Calculated properties

Crystal & Symmetry & System & Theory & Remark & Computed band gap E$_{g}$ [eV] & measured \\
\hline
ordered Cs$_{0.5}$K$_{0.5}$I & #166 & - & hybrid DFT (HSE06) & - & 4.94 & - \\
AlGeO$_{3}$ & #14 & - & G0W0 with spin-orbit coupling & - & 7.35 & - \\
LaTlSe$_{2}$ & #166 & - & r2SCANh & - & 2.41 & - \\
ordered Hg$_{0.25}$Zn$_{0.75}$Sb$_{2}$ & #4 & - & r2SCAN+rVV10 & - & 0.70 & - \\
Li2BaSn2Te4 & R-3m & - & hybrid DFT (HSE06) & - & 1.70 & - \\
Cs2NiTe2 & C2 & - & hybrid DFT (HSE06) & - & 1.67 & - \\
SnTh$_{2}$N$_{2}$ & #139 & - & r2SCAN+rVV10 & - & 0.00 & - \\
Si$_{6}$As$_{8}$Se$_{3}$ & #156 & - & r2SCAN+D4 & - & 0.26 & - \\
Be$_{10}$Mn$_{4}$LuSiAs$_{9}$ & #8 & - & hybrid DFT (HSE06) & - & 0.69 & - \\
Cu$_{6}$Rb$_{4}$O$_{5}$ & #176 & - & r2SCAN+U & - & 1.78 & - \\
SnSrCs$_{2}$O$_{3}$ & #11 & - & DD-r2SCANH with spin-orbit coupling & - & 4.00 & - \\
ZnSi2C2 & R-3m & - & DFT (r2SCAN) & - & 0.00 & - \\
SnIn$_{2}$CdP$_{4}$ & #121 & - & DD-r2SCANH with spin-orbit coupling & - & 1.33 & - \\
SnNbO4 & Cm & - & hybrid DFT (HSE06) & - & 1.89 & - \\
Ga$_{2}$FeN$_{3}$ & #31 & - & hybrid DFT (HSE06) & - & 2.73 & - \\
CuGe$_{2}$O$_{5}$ & #62 & - & hybrid DFT (HSE06) & - & 4.33 & - \\
AcLaO$_{2}$Te & #156 & - & r2SCAN+rVV10 & - & 1.46 & - \\
zavaritskite (bismuthyl fluoride) & - & - & DFT (r2SCAN) & - & 3.74 & optical gap 3.67 eV (from a Tauc plot for an indirect gap, at an unstated temperature, by diffuse reflectance, on a powder) \\
cobalt(III) oxide hydroxide & #62 & - & r2SCAN+U & - & 2.25 & - \\
Ra6ThO8 & Fm-3m & - & hybrid DFT (HSE06) & - & 3.57 & - \\
Ga$_{4}$ZnP$_{4}$S & #160 & - & hybrid DFT (HSE06) & - & 2.28 & - \\
VBiTeO$_{6}$ & #113 & - & DD-r2SCANH with spin-orbit coupling & - & 3.93 & - \\
PoO2 & Pbca & - & hybrid DFT (HSE06) & - & 3.51 & - \\
CaTm12H4O11F12 & P3m1 & - & hybrid DFT (HSE06) & 4f levels left out & 2.40 & - \\
VReS4 & Pbcm & - & hybrid DFT (HSE06) & - & 1.23 & - \\
lithium bismuthate & #148 & - & hybrid DFT (HSE06) & - & 2.65 & LiBiO3 (Pccn): optical gap 1.7 eV (diffuse reflectance) \\
SnHfS$_{3}$ & #36 & - & G0W0 with spin-orbit coupling & - & 2.03 & - \\
Sn$_{2}$Bi$_{5}$O$_{12}$ & #12 & - & DFT (r2SCAN) & - & 0.00 & - \\
ordered Ba$_{0.5}$Sr$_{1.5}$TiGeO$_{6}$ & #123 & - & hybrid DFT (HSE06) & - & 3.00 & - \\
Sc$_{2}$PtB$_{3}$C$_{3}$Bi & #146 & - & hybrid DFT (HSE06) & - & 0.27 & - \\
alpha-zinc metaphosphate & #15 & start: r²SCAN & GW (G₀W₀@r2SCAN) & - & 8.55 & - \\
V2O5 & C2/m & no spin & r2SCAN+D4 & - & 2.36 & V2O5 (Pmmn): band gap 2.23 eV \\